DFT-PBEsol predicts that GaInAl₂N₄ (space group P4/mmm) has a volume of 9.9 Å³/atom.
PET-MAD-S 1.6 (machine-learned potential) gives rutile (TiO₂) (ε_biax = +1% in the (001) plane, all other strains zero) a strain energy per atom of 2.825 meV atom⁻¹ and a direction-averaged in-plane stress σ_ip (positive for tension) of 4.226 GPa.
DFT-r2SCAN gives calcite-type GaBO3 (space group R-3c) a cell parameter a of 4.582 Å, a c lattice constant of 14.21 Å, a calculated density of 4.955 g/cm3, a mean distance to the closest neighbouring atom of 1.502 Å, a shortest bond length from Ga to its first coordination sphere of 1.996 Å and a largest Ga–ligand distance in the first coordination shell of 1.996 Å. When it is measured, a = 4.566, c = 14.176 Å (single crystal, 100 K, single-crystal X-ray diffraction).
GFN1-xTB (tight binding) predicts that GeSi9 (space group Cm) has a hole effective mass m_h* harmonically averaged over directions of 0.282 mₑ.
DFT-PBE gives CaSnZr₂O₆ (space group P4/mmm) a volume of 14.4 Å³/atom.
DFT-r2SCAN predicts that Pt₂Ni₂SiGe₃ (space group Pm) ((010) biaxial strain, ε = +1.5%) has a cell parameter a of 5.561 Å, a lattice parameter b of 3.517 Å, a c lattice constant of 6.073 Å, a calculated density of 10.54 g/cm3, a mean distance to the closest neighbouring atom of 2.402 Å and a shortest bond length from Si to its first coordination sphere of 2.329 Å.
DFT-PBEsol predicts that Re₃As₂S₃ (space group P6̄2m) has a calculated density of 10.58 g/cm3, a mean distance to the closest neighbouring atom of 2.415 Å, a cell parameter a of 6.943 Å, a c lattice constant of 3.026 Å and an average nearest-neighbor distance at the 14-coordinate As site of 2.834 Å.
DFT-PBEsol gives CuGe₃SSe₃ (space group R3m) a density of states within about 0.2 eV of the Fermi energy of 0.446 states/eV per atom.
AM05 predicts that CuRh₂O₄ (space group Fd3̄m) (+1.5% [110] uniaxial strain, lateral dimensions fixed) has a highest spin moment of any atom of 0.152 μB. Measurements on unstrained CuRh2O4 (tetragonally distorted spinel, I41/amd) find an ordered moment of 0.56 μB (powder, for Cu, 4 K, neutron scattering).
DFT-PBE predicts that HfSnSe4 (space group Imma) (remark: doubtful: it includes the strain energy of another functional's geometry) has a formation energy of -0.76 eV atom⁻¹.
PET-OMAD-S (machine-learned potential) gives wurtzite MgO (space group P63mc) (+2% biaxial strain in the (10-10) plane, other dimensions held) (remark: without LO-TO splitting) a highest phonon wavenumber at q = 0 (without LO–TO splitting) of 510 cm⁻¹. In experiments on unstrained MgO (rocksalt, Fm-3m), the highest zone-centre phonon is 396 cm⁻¹ (single crystal, 300 K, infrared spectroscopic ellipsometry).
r²SCAN+rVV10 gives alpha-SnSe (space group Pnma) a volume of 27.3 Å³/atom. In experiments on SnSe (Fm-3m), the volume is 27.27 Å³/atom (diffraction).
DFT-PBE gives BaSrTi₂O₆ (space group Fm3̄m) a cell parameter a of 7.970 Å, a calculated density of 5.468 g/cm3, a mean distance to the closest neighbouring atom of 2.157 Å, a shortest bond length from O to its first coordination sphere of 1.992 Å and a largest O–ligand distance in the first coordination shell of 1.992 Å.
DFT-PBEsol predicts that B2 YAu (space group Pm-3m) has a calculated density of 10.63 g/cm3, a mean distance to the closest neighbouring atom of 3.072 Å, a cell parameter a of 3.547 Å and an average nearest-neighbor distance at the 8-coordinate Au site of 3.072 Å. Measurements on it find a = 3.559 Å (CsCl type, 298 K).
PET-MAD-S 1.6 (machine-learned potential) gives YScV₂Si₄S₄ (space group I4mm) ((001) biaxial strain, ε = +0.8%) a volume of 16.3 Å³/atom.
DFT-PBEsol gives In₅Al₃P₇As (space group Cm) ((001) biaxial strain, ε = -3%) a largest In–ligand distance in the first coordination shell of 2.581 Å and an out-of-plane strain ε_⊥ for the (001) orientation of 3.208 %.
PET-MAD-S 1.6 (machine-learned potential) gives Ge3Si (space group P3m1) (-1.5% uniaxial strain along [0001]) a strain energy per atom of 2.367 meV atom⁻¹ and a tension-positive uniaxial stress of -2.304 GPa.
DFT-PBEsol gives CdHfO₃ (space group R3c) (lattice fixed to that of ZnHfO₃) a static dielectric constant κ of 18.7.
DFT-PBEsol predicts that an isolated sheet of MnSb₂F₁₂ (uniaxial ΔL/L_0 = -0.75% along the in-plane direction orthogonal to a shortest lattice vector) has a VBM depth below vacuum of 7.85 eV.
DFT-PBE predicts that GeZnO2 (space group P-4m2) has a volume of 14.5 Å³/atom.
MACE-MPA-0 (machine-learned potential) gives Mg3CuO4 (space group Pm-3m) a polycrystalline P-wave velocity of 8.206 km/s, a v_t (polycrystal) of 4.752 km/s and a Debye temperature Θ_D from the average sound velocity of 739.0 K.
DFT (LDA) gives FeCoB₂ (space group I4̄m2) (remark: doubtful: it includes the strain energy of another functional's geometry) a formation energy of -0.50 eV atom⁻¹.
DFT-PBE predicts that ZrTiNbN₃ (space group Imm2) (uniaxially strained by -1.5% along [100]) has a largest Ti–ligand distance in the first coordination shell of 2.220 Å and an average lateral strain of 0.391 %.
PET-OMat-S (machine-learned potential) predicts that Co₅Cu (space group P6̄2m) (uniaxially strained by +2.4% along [11̄00]) has a volume of 11.1 Å³/atom.
DFT-PBE predicts that SrZrO₃ (space group P4mm) (remark: doubtful) has a hole effective mass m_h* harmonically averaged over directions of 1.421 mₑ.
MACE-MPA-0+D3(BJ) (machine-learned potential) predicts that WMoSe2Te2 (space group P-6m2) has an elastic tensor component C44 of 8.09 GPa and a Poisson's ratio from the Hill-averaged bulk and shear moduli of 0.263.
HSEsol predicts that Rb2KAsF6 (space group Fm-3m) (on the lattice of Rb2KInF6) has a calculated band gap of 5.85 eV.
DFT-PBEsol predicts that LaFeO₃ (space group Pm3̄m) (pressure: 6 GPa) has a calculated band gap of 0.00 eV.
DFT-r2SCAN gives ZnMg₃ (space group P6₃/mmc) (lattice fixed to that of ZnPb₃) a mean distance to the closest neighbouring atom of 3.316 Å and an average nearest-neighbor distance at the 12-coordinate Mg site of 3.403 Å.
GLLB-SC predicts that reidite (ZrSiO₄) (space group I4₁/a) has a calculated band gap of 7.53 eV. In experiments on ZrSiO4 (phase not stated), the band gap is 6.5 eV (approximate).
DFT (LDA) predicts that YGaAl2N4 (space group P-42m) (on the lattice of InGaAl2N4) has a calculated minimum vertical band gap of 2.882 eV.
MEAM (force field) predicts that Fe7Co (space group P2/m) has a G_Hill of 81.82 GPa and a Hill-averaged Young's modulus of 213.7 GPa.